Simulation summary

Crystal	Space group	Case	Functional	Remark	Result	expt.
GaAl	Pm-3m	-	SevenNet-0 (machine-learned potential)	-	mean atomic volume 17.6 Å³/atom	-
W2V2SeTe7	No. 156	-	rev-vdW-DF2	-	theoretical band gap 0.00 eV	-
Ta2W2GeSi7	Imm2	-	AM05	-	near-Fermi-level density of states (DOS, window half-width ≈ 0.4 eV) 0.251 states/eV per atom	-
RuAsN	Pmn21	-	PET-OMat-S (machine-learned potential)	-	K0 207 GPa	-
ordered CdS0.5Se0.5	No. 156	at 1.5 GPa	PBE+D4	-	frequency of the lowest Γ-point optical mode (negative values denote imaginary frequencies) 26.98 cm⁻¹	-
PbZnSe2	P-6m2	-	LDA	doubtful: the gap is so narrow that the bands may be crossed or inverted	theoretical band gap 0.14 eV	-
ordered AlAs0.25Sb0.75	No. 65	-	PBEsol	-	near-Fermi-level density of states (DOS, window half-width ≈ 0.2 eV) 0.453 states/eV per atom	-
SrCaSn2O6 (strontium calcium tin oxide)	No. 225	at 5 GPa	HSE06@PBE	-	theoretical band gap 3.71 eV	-
KYF4 (potassium yttrium fluoride)	No. 166	-	PBEsol	-	formation energy per atom -3.73 eV atom⁻¹	-
cubic SrTiO3	-	-	TPSS	doubtful: it includes the strain energy of another functional's geometry	formation energy per atom -3.23 eV atom⁻¹	formation enthalpy -1680.7 kJ/mol (298 K)
H3TeCCl3	No. 14	+2% uniaxial strain along [010]	r²SCAN+D3(BJ)	doubtful	a 10.14 Å	H3TeCCl3 (P21/c): a = 10.307 Å (crystal structure determination, on the paper's own axes)
Lu4Ti3O12 (lutetium titanium oxide)	No. 148	-	SevenNet-l3i5 (machine-learned potential)	-	Hill shear modulus 85.88 GPa; VRH-averaged elastic modulus E 218.3 GPa; elastic modulus C11 336.9 GPa; elastic modulus C12 164.4 GPa; elastic modulus C13 100.4 GPa; elastic modulus C33 161.4 GPa	-
Sb2AlAs3	No. 119	-	PBE	-	formation energy per atom 0.08 eV atom⁻¹	-
spinel HgCr2S4	-	-	LDA (VWN)	-	net magnetic moment μ 0.85 μB/atom	saturation moment per atom 0.8571 μB (2 K, SQUID magnetometry)
chalcopyrite CuGaSe2	-	-	PBE	-	mean atomic volume 22.6 Å³/atom	volume 21.76 Å³/atom (293 K, diffraction)
ordered Hf0.75Zr0.25O2	No. 121	-	PBEsol	-	formation energy per atom -3.52 eV atom⁻¹	-
WMoS3Se	-	nanosheet, +1.6% uniaxial strain in its plane, at right angles to a shortest lattice vector, other dimensions held	PBEsol	doubtful	reciprocal of the direction-averaged inverse hole effective mass 0.495 m_e	-
In2ScAlO4 (indium scandium aluminum oxide)	No. 164	-	revPBE	-	frequency of the lowest Γ-point optical mode (negative values denote imaginary frequencies) 34.02 cm⁻¹	-
Ag2CuSn intermetallic	No. 11	+3% biaxial strain in the (001) plane, other dimensions held	PBE	-	near-Fermi-level density of states (DOS, window half-width ≈ 0.2 eV) 0.265 states/eV per atom	-
vacancy-ordered double perovskite Cs2PtCl6	No. 225	-	PBEsol	-	static dielectric constant 5.6	-
Ru3Ni	Pmmm	+2% biaxial strain in the (001) plane	MACE-MPA-0 (machine-learned potential)	-	total energy per atom referenced to zero strain 17.36 meV per atom; average in-plane stress (tensile positive) 10.19 GPa	-
GdCuSb2 (gadolinium copper antimonide)	No. 129	-1.5% biaxial strain in the (100) plane, other dimensions held	PBE	-	mean nearest-neighbour (NN) spacing 2.879 Å; smallest first-neighbour distance of gadolinium 3.162 Å; longest Gd bond length in the first coordination shell 3.276 Å	-
rock-salt PbSe	No. 225	-	LDA	without LO-TO splitting	ω_max(Γ) 65 cm⁻¹	zone-centre TO phonon 44 cm⁻¹ (300 K)
LaTi2S4I	No. 123	-	PBE	-	theoretical band gap 0.00 eV	-